First-principles data

When MgHfNi₄ (F4̄3m, cubic) (-3.6% (001) biaxial strain, out-of-plane dimension fixed) is calculated with DFT-PBEsol, the density of states within about 0.2 eV of the Fermi level is 0.619 states/eV per atom, the energy relative to the unstrained cell is 46.62 meV/atom and the mean in-plane stress, positive in tension is -17.13 GPa.
We ran DFT-PBEsol on RbUO₃Cl (P2₁/m, monoclinic) (+3% axial strain in the [100] direction) and found that its volume is 21 Å³/atom. As measured, unstrained RbUO3Cl (P21/m) has a volume of 20.88 Å³/atom (296 K, diffraction).
We ran DFT (LDA) on NbW₅ (C2/m, monoclinic) and found that its volume is 16 Å³/atom.
We ran DFT-PBEsol on TlMgSbBr₆ (P3̄1c, trigonal) and found that its volume is 34 Å³/atom.